Relaxed structures from a DFT study of Ni on Si's site in HfSiO4 (I41/amd)

They can include metastable forms and reference structures, such as a clean host or a free molecule. Learned potentials proposed many of the starting structures, and made any amorphous part.

A periodic cell (Hf16NiO64Si15, charge +1, net moment 3 μB), relaxed in DD-RSH-CAM with forces of up to 0.20 eV/Å left:
96
Lattice="6.5812 -6.5812 5.9708 6.5812 6.5812 5.9708 -6.5812 -6.5812 5.9708" pbc="T T T"
O -1.195 -1.635 2.64
O 1.201 -1.615 2.632
Si 0.005 -1.627 3.721
Hf 3.426 1.64 3.773
O 3.302 -2.848 4.157
O 3.288 -0.433 4.152
O 0.001 -2.833 4.798
O 0.042 -0.408 4.783
Hf -0.007 -4.932 5.224
Si 3.292 -1.641 5.228
O -4.527 -4.975 5.661
O 4.524 -4.985 5.663
O -2.102 -4.933 5.653
O 2.1 -4.937 5.65
O 2.096 1.643 5.66
O 4.52 1.639 5.655
O 2.089 -1.648 6.303
O 4.502 -1.623 6.29
Si -3.31 -4.942 6.727
Si 3.303 -4.945 6.73
Hf 0.009 -1.653 6.715
Hf 6.585 -1.614 6.668
Si 3.295 1.642 6.729
Hf 6.584 4.8 6.679
O 6.563 -3.648 6.921
O 6.547 -6.198 7.057
O 0.008 -6.13 7.112
O 0.01 -3.729 7.121
O 6.587 0.433 7.143
O 6.587 2.816 7.144
O -3.315 -6.138 7.814
O 3.332 -6.146 7.804
O -3.307 -3.744 7.812
O 3.327 -3.736 7.796
O 3.305 0.439 7.804
O 3.314 2.848 7.8
Hf -3.284 -8.229 8.21
Hf 3.296 -8.228 8.212
Si 0.031 -4.933 8.19
Ni 6.409 -4.771 8.206
Hf 3.299 -1.652 8.21
Si 6.578 1.617 8.23
O -1.205 -8.175 8.593
O 1.21 -8.182 8.588
O -1.204 -1.669 8.62
O 1.207 -1.659 8.615
O 5.383 -1.682 8.622
O 7.79 -1.682 8.614
O -1.169 -4.939 9.275
O 1.214 -4.94 9.276
O 5.375 1.634 9.298
O 7.776 1.636 9.307
O 7.847 -4.928 9.357
O 5.289 -4.921 9.509
Si 0.005 -8.184 9.652
Si 6.59 -1.659 9.691
Si 0.004 -1.648 9.69
Hf 3.302 1.637 9.705
Hf 9.855 1.635 9.725
Hf 3.264 -4.942 9.756
O 3.288 -9.441 10.121
O 3.285 -7.029 10.127
O 3.265 -2.854 10.129
O 9.881 -2.87 10.128
O 9.877 -0.456 10.122
O 3.293 -0.443 10.118
O 0.009 -9.404 10.681
O 0.007 -7 10.754
O 0.007 -2.872 10.765
O 6.633 -2.879 10.756
O 6.581 -0.454 10.769
O 0.004 -0.448 10.757
Hf 0.004 -11.457 11.095
Si 3.298 -8.235 11.195
Hf 0.022 -4.953 11.193
Si 9.881 -1.656 11.196
Si 3.287 -1.645 11.193
Hf 6.521 -4.937 11.292
O 2.064 -4.942 11.639
O 4.469 -4.943 11.718
O 2.092 -8.225 12.266
O 4.503 -8.222 12.27
O 4.493 -1.659 12.265
O 11.097 -1.657 12.261
O 2.078 -1.641 12.268
O 8.682 -1.647 12.271
Si 3.246 -4.941 12.742
Hf 6.592 -1.628 12.665
O 6.569 -6.143 13.123
O 6.569 -3.719 13.117
O 3.244 -6.147 13.805
O 3.235 -3.73 13.8
Hf 3.292 -8.233 14.18
Si 6.574 -4.928 14.18
O 5.365 -4.924 15.245
O 7.789 -4.924 15.238

A periodic cell (Hf16NiO64Si15, charge +1, net moment 5 μB), relaxed in DD-RSH-CAM with forces of up to 0.14 eV/Å left:
96
Lattice="6.5812 -6.5812 5.9708 6.5812 6.5812 5.9708 -6.5812 -6.5812 5.9708" pbc="T T T"
O -1.2 -1.616 2.636
O 1.196 -1.633 2.641
Si -0.003 -1.628 3.723
Hf 3.327 1.639 3.786
O 3.294 -2.859 4.151
O 3.296 -0.447 4.155
O 0 -2.837 4.797
O -0.034 -0.415 4.793
Hf 0.005 -4.932 5.225
Si 3.284 -1.652 5.225
O -4.527 -4.984 5.667
O 4.522 -4.971 5.657
O -2.101 -4.936 5.651
O 2.1 -4.937 5.652
O 2.114 1.638 5.741
O 4.52 1.64 5.667
O 2.078 -1.643 6.299
O 4.49 -1.64 6.294
Si -3.304 -4.945 6.729
Si 3.308 -4.94 6.726
Hf -0.009 -1.655 6.716
Hf 6.575 -1.609 6.663
Hf 6.577 4.808 6.681
Si 3.335 1.64 6.768
O 6.59 -3.648 6.917
O 6.6 -6.191 7.062
O -0.009 -6.132 7.113
O -0.009 -3.73 7.122
O 6.579 0.435 7.143
O 6.578 2.818 7.146
O -3.325 -6.145 7.806
O 3.321 -6.137 7.814
O -3.329 -3.739 7.8
O 3.304 -3.741 7.809
O 3.336 0.435 7.833
O 3.344 2.851 7.828
Hf -3.295 -8.23 8.212
Hf 3.288 -8.23 8.21
Si -0.025 -4.934 8.189
Ni 6.754 -4.763 8.21
Hf 3.289 -1.65 8.209
Si 6.584 1.619 8.231
O -1.209 -8.182 8.587
O 1.207 -8.174 8.592
O -1.206 -1.661 8.617
O 1.203 -1.669 8.621
O 5.373 -1.68 8.614
O 7.779 -1.685 8.62
O -1.209 -4.939 9.277
O 1.173 -4.94 9.274
O 5.386 1.636 9.307
O 7.788 1.635 9.299
O 5.327 -4.919 9.358
O 7.87 -4.928 9.503
Si -0.004 -8.183 9.652
Hf 3.164 -4.941 9.739
Si 6.573 -1.66 9.691
Si -0.003 -1.648 9.692
Hf 3.307 1.634 9.725
Hf 9.863 1.636 9.704
O 3.279 -9.43 10.127
O 3.294 -7.014 10.123
O 3.281 -2.87 10.128
O 9.893 -2.857 10.13
O 3.287 -0.454 10.122
O 9.868 -0.444 10.117
O -0.007 -9.404 10.679
O -0.005 -6.998 10.753
O -0.004 -2.873 10.766
O 6.534 -2.882 10.754
O 6.582 -0.456 10.77
O -0.001 -0.449 10.76
Hf -0.006 -11.461 11.097
Si 3.29 -8.224 11.198
Hf -0.017 -4.953 11.196
Si 3.281 -1.655 11.195
Si 9.876 -1.646 11.193
Hf 6.638 -4.943 11.294
O 2.064 -4.941 11.625
O 4.488 -4.938 11.631
O 2.08 -8.206 12.261
O 4.492 -8.231 12.274
O 2.067 -1.656 12.263
O 8.669 -1.658 12.264
O 4.483 -1.65 12.269
O 11.085 -1.642 12.268
Si 3.289 -4.94 12.699
Hf 6.571 -1.63 12.666
O 6.594 -6.143 13.123
O 6.595 -3.721 13.116
O 3.276 -6.143 13.774
O 3.268 -3.733 13.77
Hf 3.287 -8.231 14.181
Si 6.589 -4.929 14.181
O 5.375 -4.924 15.239
O 7.797 -4.923 15.246

A periodic cell (Hf16NiO64Si15, charge +2, net moment 6 μB), relaxed in HSE06 with forces of up to 0.17 eV/Å left:
96
Lattice="6.5812 -6.5812 5.9708 6.5812 6.5812 5.9708 -6.5812 -6.5812 5.9708" pbc="T T T"
O -1.202 -1.609 2.646
O 1.202 -1.609 2.646
Si 0 -1.665 3.732
Hf 3.427 1.649 3.769
O 3.28 -2.855 4.148
O 3.278 -0.422 4.156
O 0 -2.889 4.792
O 0 -0.461 4.83
Hf 0.001 -4.958 5.212
Si 3.277 -1.643 5.226
O -4.527 -4.962 5.661
O -2.084 -4.951 5.654
O 2.085 -4.951 5.654
O 4.528 -4.962 5.661
O 2.082 1.649 5.673
O 4.516 1.657 5.66
O 2.069 -1.647 6.309
O 4.498 -1.624 6.283
Si -3.302 -4.937 6.728
Si 3.303 -4.937 6.728
Hf 0 -1.678 6.739
Hf 6.581 -1.553 6.658
Si 3.297 1.651 6.742
Hf 6.582 4.866 6.706
O 6.582 -3.622 6.937
O 0 -6.131 7.121
O 6.582 -6.103 7.104
O 0 -3.727 7.112
O 6.582 0.471 7.122
O 6.582 2.863 7.168
O -3.307 -6.141 7.818
O 3.308 -6.141 7.818
O -3.309 -3.73 7.811
O 3.31 -3.73 7.811
O 3.292 0.438 7.811
O 3.324 2.861 7.813
Hf -3.299 -8.232 8.219
Hf 3.3 -8.232 8.219
Si 0 -4.917 8.191
Hf 3.289 -1.641 8.202
Si 6.582 1.64 8.234
Ni 6.582 -4.649 8.29
O -1.212 -8.16 8.618
O 1.213 -8.16 8.618
O -1.21 -1.66 8.636
O 1.21 -1.66 8.636
O 5.365 -1.627 8.57
O 7.798 -1.626 8.57
O -1.184 -4.919 9.285
O 1.185 -4.919 9.286
O 5.378 1.603 9.313
O 7.785 1.603 9.313
O 5.264 -5.078 9.365
O 7.9 -5.078 9.365
Si 6.582 -1.725 9.622
Si 0 -8.165 9.689
Hf 3.155 -4.932 9.74
Si 0 -1.628 9.712
Hf 3.3 1.637 9.717
Hf 9.863 1.637 9.717
O 3.302 -9.436 10.119
O 3.304 -7.003 10.127
O 3.301 -2.868 10.127
O 9.862 -2.868 10.127
O 3.297 -0.441 10.122
O 9.866 -0.441 10.122
O 6.582 -3.216 10.324
O 0 -9.389 10.717
O 0 -6.958 10.766
O 0 -2.849 10.794
O 6.581 -0.634 10.815
O 0 -0.419 10.789
Hf 0.001 -11.453 11.118
Si 3.305 -8.224 11.197
Hf 0 -4.91 11.222
Si 3.303 -1.649 11.2
Si 9.86 -1.649 11.2
Hf 6.582 -5.053 11.332
O 2.066 -4.925 11.631
O 4.5 -4.932 11.644
O 2.084 -8.205 12.254
O 4.513 -8.228 12.28
O 4.522 -1.692 12.273
O 8.641 -1.692 12.273
O 2.082 -1.63 12.277
O 11.081 -1.63 12.277
Si 3.284 -4.931 12.713
Hf 6.582 -1.592 12.758
O 6.582 -3.706 13.066
O 6.582 -6.149 13.156
O 3.29 -6.143 13.781
O 3.258 -3.72 13.784
Hf 3.293 -8.222 14.173
Si 6.582 -4.895 14.186
O 5.364 -4.887 15.245
O 7.8 -4.887 15.246

A periodic cell (Hf16NiO64Si15, charge +1, net moment 5 μB), relaxed in HSE06 with forces of up to 0.14 eV/Å left:
96
Lattice="6.5812 -6.5812 5.9708 6.5812 6.5812 5.9708 -6.5812 -6.5812 5.9708" pbc="T T T"
O -1.202 -1.627 2.641
O 1.205 -1.623 2.635
Si 0.004 -1.631 3.725
Hf 3.399 1.642 3.76
O 3.305 -2.858 4.153
O 3.282 -0.429 4.15
O 0 -2.846 4.8
O 0.027 -0.41 4.797
Hf -0.001 -4.933 5.225
Si 3.291 -1.645 5.226
O -2.09 -4.935 5.649
O 2.093 -4.933 5.649
O -4.524 -4.964 5.653
O 4.533 -4.978 5.662
O 2.088 1.642 5.657
O 4.519 1.641 5.653
O 2.083 -1.65 6.305
O 4.509 -1.626 6.292
Si -3.305 -4.94 6.725
Si 3.305 -4.943 6.728
Hf 0.007 -1.654 6.714
Hf 6.586 -1.593 6.678
Si 3.295 1.642 6.73
Hf 6.586 4.828 6.688
O 6.581 -3.655 6.955
O 6.589 -6.194 7.054
O 0.004 -6.141 7.114
O 0.003 -3.723 7.121
O 6.581 0.437 7.142
O 6.583 2.832 7.141
O -3.311 -6.143 7.814
O 3.311 -6.149 7.808
O -3.311 -3.733 7.81
O 3.324 -3.731 7.802
O 3.305 0.43 7.804
O 3.31 2.858 7.8
Hf -3.289 -8.231 8.21
Hf 3.293 -8.225 8.211
Si 0.013 -4.934 8.19
Ni 6.478 -4.833 8.209
Hf 3.296 -1.653 8.211
Si 6.58 1.631 8.23
O -1.215 -8.183 8.601
O 1.215 -8.188 8.596
O -1.212 -1.665 8.62
O 1.214 -1.66 8.616
O 5.376 -1.68 8.618
O 7.795 -1.665 8.612
O -1.187 -4.938 9.28
O 1.207 -4.936 9.279
O 5.368 1.642 9.299
O 7.785 1.641 9.307
O 7.838 -4.947 9.367
O 5.302 -4.933 9.465
Si 0.003 -8.194 9.665
Hf 3.24 -4.94 9.742
Si 0.003 -1.65 9.69
Si 6.588 -1.658 9.692
Hf 3.298 1.638 9.706
Hf 9.857 1.637 9.721
O 3.287 -9.444 10.119
O 3.288 -7.018 10.124
O 3.271 -2.864 10.128
O 9.876 -2.872 10.126
O 3.297 -0.437 10.116
O 9.877 -0.443 10.119
O 0.005 -9.416 10.706
O 0.004 -6.996 10.763
O 0.004 -2.875 10.767
O 6.624 -2.887 10.759
O 0.003 -0.443 10.763
O 6.577 -0.447 10.772
Hf 0.005 -11.481 11.109
Si 3.296 -8.232 11.195
Hf 0.007 -4.945 11.197
Si 9.878 -1.651 11.195
Si 3.29 -1.646 11.193
Hf 6.543 -4.941 11.282
O 2.06 -4.941 11.627
O 4.48 -4.941 11.685
O 2.083 -8.223 12.266
O 4.508 -8.224 12.272
O 4.503 -1.66 12.267
O 11.099 -1.65 12.265
O 2.074 -1.635 12.27
O 8.67 -1.65 12.271
Si 3.257 -4.939 12.726
Hf 6.59 -1.632 12.67
O 6.577 -6.152 13.119
O 6.575 -3.713 13.115
O 3.252 -6.151 13.795
O 3.246 -3.722 13.79
Hf 3.29 -8.228 14.18
Si 6.576 -4.931 14.18
O 5.359 -4.929 15.246
O 7.797 -4.931 15.242

A periodic cell (Hf16NiO64Si15, net moment 4 μB), relaxed in HSE06 with forces of up to 0.23 eV/Å left:
96
Lattice="6.5812 -6.5812 5.9708 6.5812 6.5812 5.9708 -6.5812 -6.5812 5.9708" pbc="T T T"
O 1.21 -1.637 2.65
O -1.211 -1.624 2.651
Si 0 -1.638 3.727
Hf 3.321 1.645 3.757
O 3.296 -2.856 4.149
O 3.295 -0.434 4.151
O -0.003 -2.855 4.8
O 0.004 -0.436 4.816
Hf -0.002 -4.936 5.224
Si 3.292 -1.645 5.225
O -4.5 -4.937 5.632
O -2.08 -4.937 5.65
O 4.502 -4.936 5.634
O 2.08 -4.937 5.651
O 2.091 1.645 5.681
O 4.516 1.645 5.655
O 2.082 -1.652 6.301
O 4.505 -1.634 6.297
Si -3.298 -4.937 6.721
Si 3.299 -4.937 6.722
Hf 0.001 -1.65 6.708
Hf 6.582 -1.616 6.692
Si 3.306 1.645 6.738
Hf 6.582 4.906 6.692
O 6.585 -6.2 7.01
O 6.585 -3.673 7.01
O -0.003 -6.146 7.125
O -0.003 -3.727 7.125
O 6.581 0.44 7.14
O 6.581 2.849 7.14
O -3.307 -6.146 7.799
O 3.306 -6.147 7.799
O -3.307 -3.727 7.799
O 3.306 -3.726 7.799
O 3.31 0.431 7.808
O 3.31 2.859 7.808
Hf -3.294 -8.223 8.21
Hf 3.294 -8.224 8.209
Si -0.004 -4.936 8.2
Ni 6.596 -4.936 8.219
Hf 3.294 -1.648 8.21
Si 6.582 1.645 8.221
O -1.215 -8.205 8.613
O 1.214 -8.205 8.611
O -1.215 -1.668 8.613
O 1.214 -1.669 8.611
O 5.37 -1.668 8.621
O 7.791 -1.655 8.62
O -1.207 -4.936 9.283
O 1.204 -4.936 9.279
O 5.37 1.645 9.295
O 7.791 1.645 9.297
O 5.316 -4.937 9.406
O 7.857 -4.937 9.418
Si 0 -8.211 9.682
Hf 3.252 -4.936 9.726
Si 0 -1.662 9.682
Si 6.581 -1.654 9.697
Hf 3.295 1.645 9.712
Hf 9.869 1.645 9.712
O 3.292 -9.436 10.12
O 3.282 -7.013 10.122
O 3.282 -2.86 10.123
O 9.876 -2.858 10.122
O 3.292 -0.437 10.119
O 9.877 -0.436 10.12
O 0 -9.428 10.737
O 0 -0.445 10.737
O 0.002 -7.003 10.768
O 0.002 -2.87 10.768
O 6.585 -2.856 10.787
O 6.578 -0.436 10.77
Hf 0 -11.518 11.163
Si 3.291 -8.225 11.195
Hf -0.001 -4.936 11.198
Hf 6.584 -4.937 11.227
Si 3.291 -1.647 11.195
Si 9.873 -1.646 11.196
O 2.068 -4.937 11.62
O 4.492 -4.937 11.651
O 2.079 -8.219 12.269
O 4.501 -8.224 12.27
O 2.079 -1.653 12.269
O 11.086 -1.658 12.268
O 4.501 -1.649 12.27
O 8.663 -1.64 12.271
Si 3.276 -4.936 12.707
Hf 6.582 -1.641 12.679
O 6.581 -6.153 13.114
O 6.581 -3.719 13.113
O 3.268 -6.15 13.778
O 3.268 -3.723 13.778
Hf 3.287 -8.231 14.181
Si 6.582 -4.936 14.181
O 5.363 -4.936 15.246
O 7.798 -4.936 15.249

A periodic cell (Hf16NiO64Si15, charge -4), relaxed in HSE06 with forces of up to 0.13 eV/Å left:
96
Lattice="6.5812 -6.5812 5.9708 6.5812 6.5812 5.9708 -6.5812 -6.5812 5.9708" pbc="T T T"
O -1.225 -1.657 2.638
O 1.211 -1.705 2.68
Si -0.027 -1.657 3.729
O 1.286 0.765 3.662
Hf 3.07 1.65 3.668
O 3.438 -0.472 4.125
O 3.285 -2.875 4.159
O 0.004 -2.912 4.774
O -0.261 -0.57 4.903
Hf -0.009 -4.961 5.217
Si 3.3 -1.643 5.209
O -2.074 -4.964 5.617
O -4.461 -4.919 5.591
O 4.468 -4.916 5.623
O 2.066 -4.946 5.652
O 4.531 1.665 5.695
O 2.076 1.817 5.694
O 2.059 -1.611 6.25
O 4.478 -1.653 6.316
Si -3.292 -4.926 6.709
Si 3.288 -4.928 6.725
Hf 6.574 -1.697 6.671
Hf -0.035 -1.647 6.707
Si 3.297 1.691 6.716
Hf 6.579 5.045 6.688
O 6.574 -6.211 6.971
O 6.667 -3.615 6.989
O -0.011 -6.158 7.12
O -0.017 -3.741 7.117
O 6.58 0.427 7.13
O 6.586 2.861 7.135
O -3.256 -6.168 7.74
O -3.143 -3.682 7.723
O 3.288 -6.151 7.777
O 3.268 -3.699 7.77
O 3.269 0.447 7.775
O 3.323 2.879 7.83
Hf -3.307 -8.207 8.215
Hf 3.3 -8.205 8.205
Si -0.025 -4.948 8.218
Hf 3.291 -1.643 8.196
Si 6.583 1.645 8.188
Ni 7.283 -4.67 8.405
O -1.215 -8.216 8.582
O 1.221 -8.2 8.613
O -1.216 -1.655 8.603
O 1.221 -1.69 8.592
O 5.351 -1.652 8.632
O 7.797 -1.585 8.627
O -1.232 -4.951 9.285
O 1.205 -4.939 9.265
O 5.365 1.627 9.269
O 7.789 1.628 9.285
O 5.282 -4.915 9.406
Si -0.012 -8.211 9.666
Hf 3.391 -4.929 9.736
Si 0.006 -1.668 9.665
Si 6.578 -1.678 9.686
Hf 9.885 1.643 9.703
Hf 3.271 1.652 9.693
O 3.304 -9.434 10.128
O 3.277 -7.024 10.112
O 3.266 -2.84 10.115
O 9.867 -2.828 10.085
O 3.28 -0.431 10.102
O 9.874 -0.422 10.13
O -0.038 -9.434 10.696
O -0.01 -7.01 10.749
O -0.001 -2.864 10.746
O 0.015 -0.436 10.679
O 6.556 -2.828 10.821
O 6.576 -0.44 10.754
Hf 6.568 -4.996 10.983
Si 3.286 -8.22 11.195
Hf -0.034 -4.929 11.174
Si 3.282 -1.636 11.187
Si 9.863 -1.648 11.183
Hf 0.002 -11.527 11.348
O 2.048 -4.933 11.634
O 4.479 -4.953 11.694
O 2.071 -8.202 12.253
O 4.464 -8.235 12.298
O 11.068 -1.659 12.256
O 2.082 -1.641 12.265
O 4.493 -1.644 12.255
O 8.657 -1.64 12.264
Si 3.25 -4.936 12.711
Hf 6.569 -1.682 12.671
O 6.613 -6.177 13.127
O 6.56 -3.692 13.157
O 3.248 -6.151 13.786
O 3.256 -3.715 13.782
Hf 3.271 -8.242 14.176
Si 6.578 -4.942 14.175
O 5.34 -4.961 15.228
O 7.808 -4.927 15.236

A periodic cell (Hf16NiO64Si15, charge -2, net moment 2 μB), relaxed in HSE06 with forces of up to 0.22 eV/Å left:
96
Lattice="6.5812 -6.5812 5.9708 6.5812 6.5812 5.9708 -6.5812 -6.5812 5.9708" pbc="T T T"
O -1.216 -1.613 2.662
O 1.217 -1.621 2.661
Si 0.001 -1.633 3.725
Hf 3.218 1.641 3.775
O 3.291 -2.855 4.154
O 3.307 -0.441 4.154
O 0 -2.87 4.785
O 0.008 -0.476 4.855
Hf 0.002 -4.938 5.226
Si 3.294 -1.647 5.225
O -4.463 -4.946 5.593
O 4.483 -4.934 5.618
O -2.067 -4.938 5.663
O 2.075 -4.936 5.664
O 4.516 1.646 5.663
O 2.094 1.645 5.752
O 2.086 -1.654 6.301
O 4.5 -1.631 6.295
Hf 6.587 -1.677 6.647
Si -3.304 -4.938 6.722
Si 3.306 -4.939 6.728
Hf 0.003 -1.652 6.701
Hf 6.583 5.011 6.675
Si 3.328 1.644 6.761
O 6.61 -6.202 6.913
O 6.654 -3.627 6.86
O 0 -6.144 7.117
O 0 -3.731 7.121
O 6.581 0.439 7.143
O 6.58 2.869 7.146
O -3.317 -6.153 7.787
O 3.309 -6.156 7.79
O -3.326 -3.722 7.786
O 3.329 -3.726 7.797
O 3.34 0.424 7.826
O 3.338 2.862 7.827
Hf -3.306 -8.211 8.212
Hf 3.304 -8.212 8.21
Si -0.008 -4.939 8.211
Ni 6.507 -4.858 8.21
Hf 3.307 -1.664 8.207
Si 6.583 1.653 8.208
O -1.222 -8.168 8.582
O 1.219 -8.171 8.583
O -1.218 -1.693 8.592
O 1.22 -1.695 8.595
O 5.371 -1.684 8.621
O 7.8 -1.665 8.627
O -1.225 -4.934 9.272
O 1.207 -4.935 9.276
O 5.376 1.644 9.3
O 7.788 1.645 9.302
O 7.848 -4.968 9.508
Si -0.003 -8.177 9.645
O 5.273 -5.012 9.558
Si 0 -1.684 9.659
Si 6.584 -1.662 9.69
Hf 3.296 1.644 9.719
Hf 9.873 1.647 9.729
Hf 3.323 -4.944 9.768
O 3.295 -9.438 10.122
O 3.263 -7.026 10.125
O 3.276 -2.855 10.123
O 9.885 -2.853 10.12
O 3.299 -0.443 10.117
O 9.874 -0.438 10.125
O -0.007 -9.416 10.641
O 0 -6.991 10.749
O 0 -0.45 10.668
O -0.001 -2.871 10.758
O 6.578 -2.838 10.802
O 6.58 -0.432 10.756
Hf 0.014 -11.515 11.208
Si 3.292 -8.229 11.196
Hf 6.579 -4.954 11.182
Hf -0.011 -4.927 11.192
Si 3.291 -1.649 11.194
Si 9.875 -1.649 11.194
O 2.054 -4.936 11.64
O 4.479 -4.929 11.747
O 2.089 -8.199 12.267
O 4.502 -8.231 12.269
O 2.086 -1.663 12.266
O 11.079 -1.66 12.269
O 4.499 -1.647 12.266
O 8.663 -1.649 12.264
Si 3.241 -4.935 12.744
Hf 6.581 -1.646 12.668
O 6.583 -6.167 13.13
O 6.582 -3.706 13.127
O 3.234 -6.154 13.808
O 3.23 -3.717 13.808
Hf 3.276 -8.244 14.18
Si 6.58 -4.935 14.18
O 5.351 -4.938 15.232
O 7.812 -4.939 15.231

A periodic cell (Hf16NiO64Si15, charge +2, net moment 2 μB), relaxed in DD-RSH-CAM with forces of up to 0.18 eV/Å left:
96
Lattice="6.5812 -6.5812 5.9708 6.5812 6.5812 5.9708 -6.5812 -6.5812 5.9708" pbc="T T T"
O -1.197 -1.618 2.628
O 1.198 -1.617 2.629
Si 0 -1.619 3.713
Hf 3.429 1.639 3.777
O 3.295 -2.848 4.153
O 3.28 -0.43 4.155
O 0 -0.359 4.733
O 0 -2.809 4.806
Hf 0 -4.935 5.221
Si 3.282 -1.642 5.226
O -4.533 -4.98 5.671
O 4.533 -4.98 5.67
O -2.102 -4.938 5.654
O 2.103 -4.938 5.654
O 2.099 1.641 5.699
O 4.521 1.64 5.662
O 2.076 -1.637 6.3
O 4.493 -1.628 6.29
Si -3.308 -4.944 6.73
Si 3.309 -4.944 6.73
Hf 0 -1.673 6.732
Hf 6.582 -1.569 6.66
Si 3.309 1.641 6.749
Hf 6.581 4.793 6.678
O 6.581 -3.635 6.908
O 6.58 -6.188 7.061
O 0 -6.132 7.11
O 0.001 -3.734 7.118
O 6.582 0.449 7.148
O 6.582 2.817 7.15
O -3.329 -6.139 7.819
O 3.33 -6.139 7.819
O -3.322 -3.743 7.812
O 3.322 -3.743 7.811
O 3.32 0.44 7.819
O 3.328 2.846 7.816
Hf -3.29 -8.237 8.209
Hf 3.291 -8.237 8.209
Si 0.001 -4.936 8.182
Ni 6.583 -4.747 8.154
Hf 3.294 -1.645 8.207
Si 6.582 1.627 8.242
O -1.206 -8.171 8.595
O 1.207 -8.171 8.595
O -1.204 -1.676 8.622
O 1.205 -1.676 8.622
O 5.379 -1.688 8.606
O 7.784 -1.688 8.606
O -1.182 -4.939 9.275
O 1.183 -4.939 9.275
O 5.382 1.638 9.314
O 7.781 1.638 9.314
O 5.306 -4.922 9.431
O 7.858 -4.925 9.431
Si 0 -8.181 9.659
Hf 3.154 -4.943 9.747
Si 0 -1.655 9.695
Si 6.581 -1.67 9.678
Hf 3.306 1.635 9.719
Hf 9.857 1.634 9.719
O 3.287 -9.429 10.124
O 3.302 -7.011 10.126
O 3.291 -2.875 10.13
O 9.872 -2.875 10.13
O 3.293 -0.456 10.119
O 9.87 -0.457 10.119
O 0 -9.402 10.688
O 6.582 -2.945 10.689
O 0 -6.989 10.756
O 0 -2.878 10.769
O 0 -0.453 10.762
O 6.581 -0.486 10.776
Hf 0 -11.47 11.072
Si 3.3 -8.223 11.197
Hf 0 -4.946 11.211
Si 3.292 -1.658 11.194
Si 9.871 -1.658 11.194
Hf 6.582 -4.948 11.361
O 2.062 -4.941 11.633
O 4.483 -4.941 11.67
O 2.089 -8.209 12.26
O 4.506 -8.218 12.271
O 2.077 -1.654 12.262
O 4.498 -1.664 12.267
O 8.665 -1.664 12.267
O 11.086 -1.654 12.262
Si 3.273 -4.94 12.72
Hf 6.582 -1.616 12.682
O 6.582 -6.15 13.135
O 6.582 -3.718 13.126
O 3.261 -6.142 13.79
O 3.254 -3.735 13.786
Hf 3.288 -8.226 14.178
Si 6.582 -4.93 14.189
O 5.371 -4.927 15.244
O 7.792 -4.927 15.244

A periodic cell (Hf16NiO64Si15, charge +2, net moment 6 μB), relaxed in DD-RSH-CAM with forces of up to 0.24 eV/Å left:
96
Lattice="6.5812 -6.5812 5.9708 6.5812 6.5812 5.9708 -6.5812 -6.5812 5.9708" pbc="T T T"
O -1.195 -1.6 2.649
O 1.196 -1.6 2.649
Si 0 -1.66 3.734
Hf 3.438 1.648 3.778
O 3.277 -2.846 4.148
O 3.28 -0.428 4.157
O 0 -2.88 4.789
O 0 -0.468 4.837
Hf 0 -4.952 5.208
Si 3.276 -1.641 5.225
O -4.518 -4.962 5.663
O -2.089 -4.953 5.656
O 2.089 -4.953 5.655
O 4.519 -4.961 5.663
O 2.09 1.643 5.684
O 4.513 1.653 5.669
O 2.075 -1.648 6.306
O 4.489 -1.619 6.278
Hf 6.582 -1.558 6.644
Si -3.299 -4.939 6.729
Si 3.3 -4.939 6.729
Hf 0 -1.675 6.747
Si 3.298 1.649 6.748
Hf 6.582 4.858 6.695
O 6.582 -3.606 6.919
O 0.001 -6.119 7.121
O 6.581 -6.107 7.104
O 0 -3.73 7.113
O 6.582 0.475 7.125
O 6.582 2.857 7.173
O -3.311 -6.134 7.818
O 3.311 -6.135 7.818
O -3.304 -3.738 7.809
O 3.305 -3.738 7.809
O 3.295 0.445 7.816
O 3.323 2.854 7.815
Hf -3.302 -8.233 8.217
Hf 3.302 -8.233 8.217
Si 0 -4.912 8.19
Hf 3.286 -1.641 8.203
Si 6.582 1.635 8.234
Ni 6.581 -4.62 8.271
O -1.205 -8.146 8.615
O 1.205 -8.146 8.615
O -1.203 -1.658 8.638
O 1.204 -1.658 8.638
O 5.37 -1.636 8.563
O 7.794 -1.636 8.563
O -1.178 -4.919 9.282
O 1.178 -4.918 9.283
O 5.386 1.605 9.314
O 7.777 1.605 9.314
O 5.264 -5.071 9.377
O 7.899 -5.071 9.377
Si 6.582 -1.742 9.611
Si 0 -8.153 9.684
Hf 3.143 -4.933 9.749
Si 0 -1.626 9.711
Hf 3.3 1.633 9.72
Hf 9.863 1.633 9.72
O 3.305 -9.427 10.119
O 3.301 -7.009 10.127
O 3.297 -2.867 10.132
O 9.866 -2.867 10.132
O 3.302 -0.452 10.126
O 9.862 -0.452 10.126
O 6.582 -3.254 10.268
O 0 -9.377 10.696
O 0 -6.957 10.76
O 0 -2.845 10.791
O 6.581 -0.662 10.809
O 0 -0.427 10.788
Hf 0 -11.441 11.112
Si 3.306 -8.223 11.196
Hf 0 -4.912 11.227
Si 3.305 -1.655 11.202
Si 9.859 -1.654 11.202
Hf 6.582 -5.053 11.355
O 2.069 -4.928 11.639
O 4.492 -4.938 11.655
O 2.093 -8.2 12.249
O 4.507 -8.229 12.277
O 4.52 -1.696 12.268
O 8.643 -1.696 12.268
O 2.092 -1.637 12.279
O 11.072 -1.637 12.279
Si 3.284 -4.932 12.719
Hf 6.582 -1.578 12.765
O 6.582 -3.71 13.069
O 6.582 -6.141 13.166
O 3.287 -6.137 13.787
O 3.259 -3.727 13.786
Hf 3.296 -8.222 14.174
Si 6.582 -4.892 14.19
O 5.372 -4.883 15.248
O 7.791 -4.883 15.248
